First-principles data

Pr5Ge2Te2 (Cmce) by r2SCAN+rVV10 => bulk modulus B0 52 GPa
zinc chromite (ZnCr2O4) (Fd-3m, cubic) by r²SCAN => bulk modulus B0 200 GPa; vs measured: bulk modulus 183.1 GPa (spinel)
Zn7Mg40GeN32 (Imm2, orthorhombic) by r²SCAN => average volume per atom 12.2 Å3/atom
Zr2Y2N3 (C2/m, monoclinic) by r²SCAN => volumetric mass density 6.24 g cm⁻³, decomposition energy (negative if stable) 90 meV/atom, E_coh 6.48 eV per atom, Fermi-level density of states 0.39 per eV per atom
thallous selenate (Tl2SeO4) (Pnma, orthorhombic) by HSE06 => calculated minimum vertical gap between the valence and conduction bands 4.47 eV, calculated E_gap with SO coupling 4.26 eV
Th4GeSe3 (I4/mmm, tetragonal) by r²SCAN => average volume per atom 26.8 Å3/atom
ThNi2Si2 (I4/mmm), (103) surface, no spin by r²SCAN => surface energy γ 1.53 J m-2
GaRh15Mn16Si16 (Cm, monoclinic) by r²SCAN => total magnetic moment per atom 1.25 Bohr magnetons per atom
TaGe2 (P6222) by PBEsol => E_form -0.32 eV per atom
CaNiSi (P4/nmm) by r²SCAN => bulk modulus B0 68 GPa
joséite-B (Bi4Te2S) by r2SCAN+D4 => shear modulus 18 GPa, elastic modulus 45 GPa
GeSb2Se4 (R3m, rhombohedral) by r2SCAN+rVV10 => calculated minimum vertical gap between the valence and conduction bands 0.27 eV
WLu2O6 (P2/c, monoclinic) by r²SCAN => volumetric mass density 9.75 g cm⁻³, decomposition energy (negative if stable) -48 meV/atom, E_coh 7.02 eV per atom
molybdenum(III) sulfide (Mo2S3) (P21/m, monoclinic) by r2SCAN+rVV10 => bulk modulus B0 112 GPa
Ti3VC4 (R-3m) by r²SCAN => total magnetic moment per atom 0.00 Bohr magnetons per atom
HfGeTe3 (Pnma, orthorhombic) by r²SCAN => total magnetic moment per atom 0.00 Bohr magnetons per atom